DFT results

WMo₂ReS₈ (space group Pmm2) (uniaxial ε_[010] = +2.4%, ε⊥ = 0) was studied in GFN1-xTB (tight binding) (remark: doubtful: it relaxed to a cell whose proportions differ from the given one's by over 8%), where its average DOS within approximately ±0.4 eV of the Fermi level equals 0.213 states/eV per atom, its total energy per atom referenced to zero strain equals 2.188 meV atom⁻¹ and its uniaxial stress (+ tensile, − compressive) equals 1.562 GPa.

Within DFT (LDA), Ge₃Ta₅C₅Sn₃ (space group P3m1) (pressure: 4 GPa) is found to have an average DOS within approximately ±0.4 eV of the Fermi level of 0.535 states/eV per atom.

Si5C7 (space group Cm) (+1% biaxial strain in the (010) plane) was studied in r2SCAN+D3(BJ), where its average DOS within approximately ±0.4 eV of the Fermi level equals 0.089 states/eV per atom.

Within DFT-PBE, RuCo₂NiSi₈ (space group C2/m) (+1% equibiaxial strain in (010), other strain components zero) (remark: doubtful: the average over energy may be far from the value at the Fermi level itself, and can even change the other way) is found to have an average DOS within approximately ±0.4 eV of the Fermi level of 0.387 states/eV per atom.

Within DFT-PBE, CdMgTe₂ (space group Pmmm) (at the lattice parameters of CdMnTe₂) (remark: doubtful) is found to have an average DOS within approximately ±0.4 eV of the Fermi level of 0.204 states/eV per atom.

SbGaSe₂Te (space group P3m1) was studied in rev-vdW-DF2, where its average DOS within approximately ±0.4 eV of the Fermi level equals 0.299 states/eV per atom.

Within optB88-vdW, Sn2WMoS8 (space group Pmm2) (+3% uniaxial strain along [100]) is found to have an average DOS within approximately ±0.4 eV of the Fermi level of 0.311 states/eV per atom.

Ti₂NbMoS₈ (space group P3m1) was studied in optB88-vdW, where its average DOS within approximately ±0.4 eV of the Fermi level equals 0.390 states/eV per atom.

Within DFT-r2SCAN, SnGe (space group P3m1) is found to have an average DOS within approximately ±0.4 eV of the Fermi level of 0.118 states/eV per atom.

Within DFT-PBE, Ga7CCl12 (space group R-3) (at 4 GPa) is found to have an average DOS within approximately ±0.4 eV of the Fermi level of 0.161 states/eV per atom.

Within r2SCAN+D3(BJ), PtSeTe (space group P3m1) (P3m1 configuration, 75% heteroatomic pairs) is found to have an average DOS within approximately ±0.4 eV of the Fermi level of 0.306 states/eV per atom and a relative energy vs. the P3̄m1 ordering with 50% heteroatomic pairs of -6.856 meV atom⁻¹.

Hf₆CN₅ (space group P3̄m1) (+1% axial strain in the [11̄00] direction) was studied in DFT-PBEsol, where its average DOS within approximately ±0.4 eV of the Fermi level equals 0.271 states/eV per atom, its total energy per atom referenced to zero strain equals 1.323 meV atom⁻¹ and its uniaxial stress (+ tensile, − compressive) equals 3.847 GPa.

Within LAK, HfVO₄ (space group I4̄m2) (FM ordering) (remark: doubtful) is found to have an average DOS within approximately ±0.4 eV of the Fermi level of 0.431 states/eV per atom and a degree of spin polarisation around EF of 99.94 %.

HfTi₂VO₈ (space group Cmmm) (biaxial ε∥ = -0.8%, (010) plane) was studied in DFT-PBE (remark: doubtful: the average over energy may be far from the value at the Fermi level itself, and can even change the other way), where its average DOS within approximately ±0.4 eV of the Fermi level equals 0.262 states/eV per atom and its degree of spin polarisation around EF equals 93.97 %.

Nb₅Cu₄Si₄ (space group I4/m) was studied in DFT-PBE, where its average DOS within approximately ±0.4 eV of the Fermi level equals 0.349 states/eV per atom.

Experiment gives YMn6Sn6 (P6/mmm) an ordered moment of 1.95 μB (single crystal, for Mn, 1.5 K, single-crystal neutron diffraction). YMn₆Sn₆ (space group P6/mmm) was studied in WC, where its average DOS within approximately ±0.4 eV of the Fermi level equals 0.595 states/eV per atom, its degree of spin polarisation around EF equals -15.96 % and its largest single-site spin moment (m_max) equals 2.355 Bohr magnetons.

Within rev-vdW-DF2, Ge₃BiGaTe₆ (space group R3m) (biaxial ε∥ = +2.4%, (0001) plane) (remark: doubtful: the average over energy may be far from the value at the Fermi level itself, and can even change the other way) is found to have an average DOS within approximately ±0.4 eV of the Fermi level of 0.386 states/eV per atom.

W3O8 (space group Cmmm) was studied in rSCAN, where its average DOS within approximately ±0.4 eV of the Fermi level equals 0.316 states/eV per atom.

In₃SbBi₂ (space group Pmm2) was studied in DFT-PBEsol (remark: doubtful), where its average DOS within approximately ±0.4 eV of the Fermi level equals 0.289 states/eV per atom.

Mo₃VS₈ (space group Pmm2) (biaxial ε∥ = -0.5%, (010) plane) was studied in DFT (LDA), where its average DOS within approximately ±0.4 eV of the Fermi level equals 0.242 states/eV per atom.

CuIn2Al3O8 (space group Cm) was studied in DFT (LDA) (remark: doubtful), where its average DOS within approximately ±0.4 eV of the Fermi level equals 0.104 states/eV per atom.

Within WC, Ir₅Sn₇ (space group I4mm) (-4.5% equibiaxial strain in (001), other strain components zero) is found to have an average DOS within approximately ±0.4 eV of the Fermi level of 0.295 states/eV per atom.

Within DFT-r2SCAN, TaSiGe2 (space group P-4m2) (remark: doubtful) is found to have an average DOS within approximately ±0.4 eV of the Fermi level of 0.613 states/eV per atom.

Ti3Ta3Al2C4 (space group P-3m1) (-0.8% biaxial strain in the (11-20) plane) was studied in DFT-PBE, where its average DOS within approximately ±0.4 eV of the Fermi level equals 0.290 states/eV per atom, its total energy per atom referenced to zero strain equals 2.470 meV atom⁻¹ and its avg. in-plane stress (+ = tension) equals -3.399 GPa.